Calculated properties

crystal & space group & case & functional & remark & result & measured \\
\hline
ordered W$_{0.5}$Mo$_{0.5}$SeTe & P$\bar{6}$m2, no. 187 & -2.25% biaxial strain in the (0001) plane & r2SCAN+D3(BJ) & doubtful & static dielectric constant ε$_{0}$ 15 & - \\
fluorite-type PtAl2 & Fm-3m & - & PET-OMAD-S (machine-learned potential) & without LO-TO splitting & highest optical phonon frequency at Γ 295 cm⁻¹ & - \\
AgAlSSe & R3m & - & PBE & - & lattice constant a 4.086 angstrom; c-axis lattice parameter 20.04 angstrom; density 4.229 g/cm³; ⟨d$_{NN}$⟩ 2.338 angstrom; minimum first-shell coordination distance d$_{min}$ of S 2.162 angstrom; longest S–neighbour distance in the first coordination sphere 2.162 angstrom & - \\
Ag$_{3}$Cu$_{3}$Sn$_{2}$ & Pm, no. 6 & - & PBEsol & - & volume per atom 16 A^3/atom & - \\
ordered AlSe$_{0.75}$S$_{0.25}$ & P3m1, no. 156 & - & GW (G0W0 from PBE) & - & theoretical smallest direct gap 3.373 eV & - \\
rhombohedral Bi & R$\bar{3}$m, no. 166 & - & PBE & - & volume per atom 37 A^3/atom & volume = 34.99 Å³/atom (4 K, diffraction) \\
PdMg & R$\bar{3}$m, no. 166 & - & WC & doubtful & mean Fermi velocity ⟨v$_{F}$⟩ 8.766 10⁵ m/s & - \\
BiSbSeTe$_{2}$ & R3m, no. 160 & at 6 GPa & GW (G0W0 from PBE) & doubtful: the gap is so narrow that the bands may be crossed or inverted & theoretical energy band gap 0.1 eV & - \\
Sr3Zr3In2C2 & P-4m2 & - & rSCAN & doubtful: it includes the strain energy of another functional's geometry & enthalpy of formation -0.2 eV/atom & - \\
ordered Sn$_{0.5}$Si$_{0.5}$Ge$_{2}$Pb & Amm2, no. 38 & -1.5% biaxial strain in the (010) plane & LAK & doubtful: the average over energy may be far from the value at the Fermi level itself, and can even change the other way & density of states within about 0.2 eV of the Fermi energy 0.050 states/eV per atom & - \\
B1 CdO & - & - & PBEsol & - & G$_{Hill}$ 47.65 GPa; aggregate Young's modulus Y (VRH) 128.7 GPa; aggregate shear-wave velocity V$_{S}$ 2.410 km s⁻¹; Debye temperature from elastic constants 343.2 K; elastic constant C$_{11}$ 210.7 GPa; elastic constant C$_{12}$ 113.9 GPa & Debye temperature = 255 K (NaCl structure, diffraction, divalent-ion scattering factors, X-ray Debye-Waller factors) \\
ordered Sc$_{0.5}$In$_{0.125}$Al$_{0.25}$Ga$_{0.125}$N & P2/m, no. 10 & +1% uniaxial strain along [010] & r2SCAN+rVV10 & - & hole conductivity effective mass (directional harmonic mean) 0.343 m_e & - \\
Be$_{12}$Co & I4/mmm, no. 139 & -0.5% biaxial strain in the (001) plane & PBEsol & - & lattice strain perpendicular to the (001) planes 0.090 % & - \\
ordered Cd$_{0.5}$Hg$_{0.5}$BeTe$_{2}$ & P3m1, no. 156 & - & PBE & - & enthalpy of formation -0.3 eV/atom & - \\
Cs3CoGe4 & Pmmn & - & PBE & - & lattice constant a 7.552 angstrom; lattice parameter b 13.93 angstrom; c-axis lattice parameter 5.529 angstrom & - \\
GePb$_{2}$C$_{2}$ & R3m, no. 160 & at 3 GPa & rVV10 & - & lattice constant a 3.817 angstrom; c-axis lattice parameter 50.51 angstrom; density 7.988 g/cm³; ⟨d$_{NN}$⟩ 2.093 angstrom; minimum first-shell coordination distance d$_{min}$ of Ge 1.961 angstrom; longest Ge–neighbour distance in the first coordination sphere 2.444 angstrom & - \\